Calculated properties

Nb2Ni [Fmmm] | mBEEF | V/N 15 Å^3/atom
ScAl2N3 [I-4m2] | SevenNet-0 (machine-learned potential) | heat of formation -1.4 eV atom⁻¹
CaCdSe2 [R-3m] | DFT (PBEsol) (remark: without LO-TO splitting) | highest phonon wavenumber at q = 0 (without LO–TO splitting) 202 cm-1
BeAg2SiS4 [I-4] | PET-OMAD-S (machine-learned potential) (remark: without LO-TO splitting) | highest phonon wavenumber at q = 0 (without LO–TO splitting) 521 cm-1
LiCa2AgBr6 [R3], +4.5% uniaxial strain along [1-100] | HSE06 hybrid DFT | c-axis lattice parameter 19.45 Å | theoretical density 3.765 g/cm^3 | mean distance to the closest neighbouring atom 2.785 Å | shortest Br nearest-neighbour distance 2.661 Å | largest Br–ligand distance in the first coordination shell 3.200 Å | mean strain normal to the load axis -1.528 %
ordered Cd0.6Zn0.4S [I-4m2] | DFT-LDA | V/N 22 Å^3/atom
Sr2AgCuAs2 [P-6m2] | SevenNet-0 (machine-learned potential) | shear modulus (VRH average) 20.75 GPa | E_VRH 54.98 GPa | elastic constant C11 96.80 GPa | elastic constant C12 56.32 GPa | elastic constant C13 30.89 GPa | elastic constant C33 63.39 GPa
CsSiS3 [P-1], cell parameters taken from CsSiSe3 | HISS+SOC | calculated band gap 4.2 eV
ZrVP [P-62m] | rMS-RPBEl | N(E) within ~0.2 eV of E_F 0.325 states/eV per atom | spin polarization around the Fermi energy -15.88 % | largest single-site spin moment (m_max) 1.335 μ_B
AgCu6Si [P-6m2] | DFT (PBEsol) | N(E) within ~0.2 eV of E_F 0.301 states/eV per atom | shear modulus (VRH average) 49.71 GPa | E_VRH 135.2 GPa | elastic constant C11 236.3 GPa | elastic constant C12 139.4 GPa | elastic constant C13 109.0 GPa
Ca2Pd3Sn2 [R3m] | r2SCAN meta-GGA | phonon resistivity ρ_ph perpendicular to c at T = 300 K 33.41 μΩ·cm | phonon-limited resistivity along the c axis at 300 K 45.35 μΩ·cm | dimensionless electron–phonon coupling λ_el-ph 0.629 | electronic mean free path ℓ at 300 K 4.812 nm
AuGaSn [F-43m] | SevenNet-l3i5 (machine-learned potential) | heat of formation -0.2 eV atom⁻¹
B2 VRu | rev-vdW-DF2 | V/N 13 Å^3/atom; vs lab value: volume 13.37 Å³/atom (diffraction)
BaCaCu4In2 [Pmm2] | DFT (PBEsol) | heat of formation -0.2 eV atom⁻¹
CoNi2 [I4/mmm] | EAM (force field) | compression modulus 139 GPa
HfPd2 [I4/mmm] | DFT (PBEsol) | V/N 16 Å^3/atom
ZnV2Te4 [C2/m] | HSE06 hybrid DFT | heat of formation -0.6 eV atom⁻¹
Sr4PtAu [P4/mmm] | MACE-MPA-0 (machine-learned potential) (remark: without LO-TO splitting) | highest phonon wavenumber at q = 0 (without LO–TO splitting) 125 cm-1
Ta2WSi6 [C222] | rev-vdW-DF2 | N(E) within ~0.2 eV of E_F 0.271 states/eV per atom
ordered Cs0.5K0.5Br [R-3m] | HSE12 | electron effective mass m* 0.38 m₀
MoTi2SiC4 [P3m1] | HSE06 hybrid DFT | calculated band gap 0.0 eV
ScHfAl [P4/nmm] | SOGGA | calculated band gap 0.0 eV
Zr2S2SeTe [P3m1] | r2SCAN+rVV10 | softest optical mode frequency at q = 0 (negative if unstable) 25.09 cm-1
Na2HgTe [Fm-3m] | PET-OMat-S (machine-learned potential) | compression modulus 21 GPa